Within G0W0@r2SCAN, SbOCl (space group P2₁/m) (start: r²SCAN) is found to have a lowest direct r2SCAN+G0W0 bandgap of 4.03 eV and a minimum direct gap minus fundamental gap from G0W0 on top of r2SCAN of 0.03 eV.
InTe (space group P6₃/mmc) (start: r²SCAN) was studied in G0W0@r2SCAN, where its lowest direct r2SCAN+G0W0 bandgap equals 1.15 eV and its minimum direct gap minus fundamental gap from G0W0 on top of r2SCAN equals 0.00 eV. Measurements on InTe (P63/mmc) find a band gap of 1.8 eV (film, 2 layers, scanning tunnelling spectroscopy).
Within G0W0@r2SCAN, ordered Mg₀.₂₅Cd₀.₇₅Se (space group P-43m) (start: r²SCAN) is found to have a lowest direct r2SCAN+G0W0 bandgap of 2.44 eV and a minimum direct gap minus fundamental gap from G0W0 on top of r2SCAN of 0.00 eV.
Within G0W0@r2SCAN, BaCa₃Zr₄O₁₂ (space group R3) is found to have a lowest direct r2SCAN+G0W0 bandgap of 6.27 eV and a minimum direct gap minus fundamental gap from G0W0 on top of r2SCAN of 0.00 eV.
Within G0W0@r2SCAN, Na₂TiS₃ (space group C2/m) is found to have a lowest direct r2SCAN+G0W0 bandgap of 2.38 eV and a minimum direct gap minus fundamental gap from G0W0 on top of r2SCAN of 0.20 eV.
Within G0W0@r2SCAN, Be7Al2S10 (space group C2) is found to have a lowest direct r2SCAN+G0W0 bandgap of 4.03 eV and a minimum direct gap minus fundamental gap from G0W0 on top of r2SCAN of 0.18 eV.
Within G0W0@r2SCAN, MgPH (space group C2) is found to have a lowest direct r2SCAN+G0W0 bandgap of 3.87 eV and a minimum direct gap minus fundamental gap from G0W0 on top of r2SCAN of 0.39 eV.
Within G0W0@r2SCAN, B1 RbCl (start: r²SCAN) is found to have a lowest direct r2SCAN+G0W0 bandgap of 8.32 eV and a minimum direct gap minus fundamental gap from G0W0 on top of r2SCAN of 0.00 eV. Experiment gives it a band gap of 8.35 eV (NaCl structure).
Within G0W0@r2SCAN, AgZr₂S₃Cl₃ (space group P31m) is found to have a lowest direct r2SCAN+G0W0 bandgap of 3.44 eV and a minimum direct gap minus fundamental gap from G0W0 on top of r2SCAN of 0.08 eV.
alpha-ZrNBr was studied in G0W0@r2SCAN, where its lowest direct r2SCAN+G0W0 bandgap equals 3.08 eV and its minimum direct gap minus fundamental gap from G0W0 on top of r2SCAN equals 0.00 eV.
NaOH (space group Imm2) was studied in G0W0@r2SCAN, where its lowest direct r2SCAN+G0W0 bandgap equals 7.60 eV and its minimum direct gap minus fundamental gap from G0W0 on top of r2SCAN equals 0.00 eV.
Within G0W0@r2SCAN, half-Heusler ZrIrAs (space group F-43m) (start: r²SCAN) is found to have a lowest direct r2SCAN+G0W0 bandgap of 0.91 eV and a minimum direct gap minus fundamental gap from G0W0 on top of r2SCAN of 0.00 eV.
Within G0W0@r2SCAN, CsSb(CO3)F2 (space group P1) is found to have a lowest direct r2SCAN+G0W0 bandgap of 7.23 eV and a minimum direct gap minus fundamental gap from G0W0 on top of r2SCAN of 0.02 eV.
ReSeS (space group F-43m) (start: r²SCAN) was studied in G0W0@r2SCAN, where its lowest direct r2SCAN+G0W0 bandgap equals 1.75 eV and its minimum direct gap minus fundamental gap from G0W0 on top of r2SCAN equals 0.66 eV. Experiment gives ReSeS (alloy, P-1) an optical gap of 1.39 eV (exciton peak in optical absorption).
Rb3NbO4 (space group Pmn21) was studied in G0W0@r2SCAN, where its lowest direct r2SCAN+G0W0 bandgap equals 5.91 eV and its minimum direct gap minus fundamental gap from G0W0 on top of r2SCAN equals 0.05 eV.
Within G0W0@r2SCAN, CaAl₂As₂ (space group P6₃/mmc) is found to have a lowest direct r2SCAN+G0W0 bandgap of 2.11 eV and a minimum direct gap minus fundamental gap from G0W0 on top of r2SCAN of 0.94 eV.
Within G0W0@r2SCAN, InGaSe₂S (space group Cc) is found to have a lowest direct r2SCAN+G0W0 bandgap of 2.17 eV and a minimum direct gap minus fundamental gap from G0W0 on top of r2SCAN of 0.02 eV.
Within G0W0@r2SCAN, HfSeS₂ (space group Pm) (start: r²SCAN) is found to have a lowest direct r2SCAN+G0W0 bandgap of 1.74 eV and a minimum direct gap minus fundamental gap from G0W0 on top of r2SCAN of 0.28 eV.
Within G0W0@r2SCAN, LiCaYN2 (space group P3m1) is found to have a lowest direct r2SCAN+G0W0 bandgap of 3.82 eV and a minimum direct gap minus fundamental gap from G0W0 on top of r2SCAN of 0.05 eV.
Within G0W0@r2SCAN, LiScF4 (space group I41/a) (start: r²SCAN) is found to have a lowest direct r2SCAN+G0W0 bandgap of 11.28 eV and a minimum direct gap minus fundamental gap from G0W0 on top of r2SCAN of 0.04 eV.
Within G0W0@r2SCAN, ordered W₀.₅Mo₀.₅S₂ (space group P-6m2) (start: r²SCAN) is found to have a lowest direct r2SCAN+G0W0 bandgap of 1.99 eV and a minimum direct gap minus fundamental gap from G0W0 on top of r2SCAN of 0.27 eV. In the lab, W0.5Mo0.5S2 (alloy, 2H, P63/mmc) shows a smallest direct gap of 1.94 eV (80 K, reflectance spectroscopy).
RhAsO₄ (space group I4₁md) was studied in G0W0@r2SCAN, where its lowest direct r2SCAN+G0W0 bandgap equals 1.46 eV and its minimum direct gap minus fundamental gap from G0W0 on top of r2SCAN equals 0.28 eV.
KRa2LaO4 (space group Cmmm) was studied in G0W0@r2SCAN, where its lowest direct r2SCAN+G0W0 bandgap equals 4.45 eV and its minimum direct gap minus fundamental gap from G0W0 on top of r2SCAN equals 0.12 eV.
SrCaZr₂O₆ (space group Pmc2₁) was studied in G0W0@r2SCAN, where its lowest direct r2SCAN+G0W0 bandgap equals 6.13 eV and its minimum direct gap minus fundamental gap from G0W0 on top of r2SCAN equals 0.04 eV.